Na₃AsS₄ (Cmc2₁)
functional: DFT-r2SCAN
atomic volume: 22.0 Å³ per atom

TiN/HfO₂ (2.75 nm)/SiO₂ (0.4 nm) stack with 2 Sc in the cap plane, 3 vacancies in the oxygen plane and 4 vacancies in the contact plane
functional: our DFT code (r2SCAN)
threshold voltage Vth: 0.582 V
base-10 logarithm of the gate leakage current density: -8.24 A/cm²
channel charge density: 1.80 10¹²/cm²
effective work function (EWF): 4.79 eV

Si: silicon with 1 Pd and 2 H added, and 1 Si removed, in charge state −1, structure bac314
functional: our DFT code (PBEsol)
energy difference ΔE with respect to the starting configuration: -0.65 eV

Ti₄YLuGe₂ (Amm2)
functional: DFT-r2SCAN
ΔHf: -0.59 eV/atom

doped AlInAs₂ (5e16 cm⁻³, 0.5 µm thick)
functional: diode avalanche simulation with ionisation coefficients from HSE06-matched PBE bands and PBE phonons
reverse breakdown voltage: 21.8 V

ZnPtLa (Pnma)
functional: DFT-r2SCAN
ΔHf: -0.98 eV/atom

GaLiO₂ (I4₁/amd)
functional: DFT-r2SCAN
ΔHf: -2.15 eV/atom

La₂Sb (I4/mmm)
functional: r2SCAN+rVV10
remark: the magnetic order is undecided
maximum local moment m_max: 0.20 μB
μ_0M_s: 0.10 T
magnitude of the spin polarisation P at the Fermi energy: 12 %
energy by which FM order is favored over the best competing order: 3 meV per magnetic atom

10^20.7 cm⁻³ Nb-doped MoSe₂ from growth at 700 °C and anion share 0.6
functional: VASP (PBEsol with hybrid band edges)
log10 of the free hole concentration p in cm⁻³: 20.70
acceptor level EA: 0.147 eV
supersaturation in energy terms: 0.196 eV

Tl₂SiSe₃ (P-1)
functional: r2SCAN+rVV10
magnetic moment per atom: 0.00 μB/atom

Ni9Si4B2 (I-42m)
functional: DFT-r2SCAN
magnetic moment per atom: 0.00 μB/atom

Sn₄Au₃Cs (P-3m1), (0001) facet
functional: DFT-PBE
surface energy: 0.25 J m⁻²

delafossite AlCuO₂ (R-3m), (01-12) facet
functional: the study of adsorption in HSE06 (starting from r2SCAN's structures)
CO adsorption energy (HSE06): -0.23 eV

ThYN₂ (R-3m), (10-14) facet
functional: DFT-PBE
workfunction: 1.79 eV

RuFeTiSi (F-43m), (100) facet, spin-paired calculation
functional: DFT-r2SCAN
surface energy: 3.21 J m⁻²

GaAs-based alloy (GaP fraction: 50%, dopant: Be, doping level: 10^19.88/cm³, growth temp.: 1000 °C, anion share: 0.67)
functional: HSE (33% exact exchange) defect energies in mass action
log10 of the free hole concentration p in cm⁻³: 19.85
base-10 logarithm of the compensating charge per cubic centimeter: 18.36
log10 concentration at the solubility limit (at./cm³): 19.59
supersaturation in energy terms: 0.143 eV

SrNi2Ge2 (I4/mmm), (001) surface, no spin
functional: DFT-r2SCAN
surface energy: 1.08 J m⁻²

YCaSi₂ (Pmn2₁)
functional: DFT-r2SCAN
ΔHf: -0.72 eV/atom

Cd₂K₂O₃ (P2₁/c)
functional: DFT-r2SCAN
ε∞: 4.18
lowest zone-centre optical mode frequency: 24 cm-1
highest Γ-point phonon frequency including LO–TO splitting: 587 cm-1

Pt₃U (Pm-3m)
functional: DFT-r2SCAN
atomic volume: 17.9 Å³ per atom
experiment: Pt3U (P63/mmc): volume 17.62 Å³/atom (diffraction)

SiC: 4H-SiC with 1 N added, and 1 C and 1 Si removed, in charge state −1, structure 1f5cc9
functional: our DFT code (PBEsol)
energy difference ΔE with respect to the starting configuration: -0.28 eV

CaCuAs (P-6m2)
functional: DFT-r2SCAN
volumetric mass density: 4.91 g cm⁻³
cohesion energy: 3.85 eV/atom
N(EF): 0.256 per eV per atom

GaSbO₄ (Cmmm), (010) facet
functional: HSE06, with the vacuum from r2SCAN+rVV10
ionisation energy calculated with HSE06: 9.09 eV
EA (HSE06, most stable surface): 6.41 eV

AlAcSi (P-6m2), (11-20) facet
functional: DFT-r2SCAN
surface energy: 1.02 J m⁻²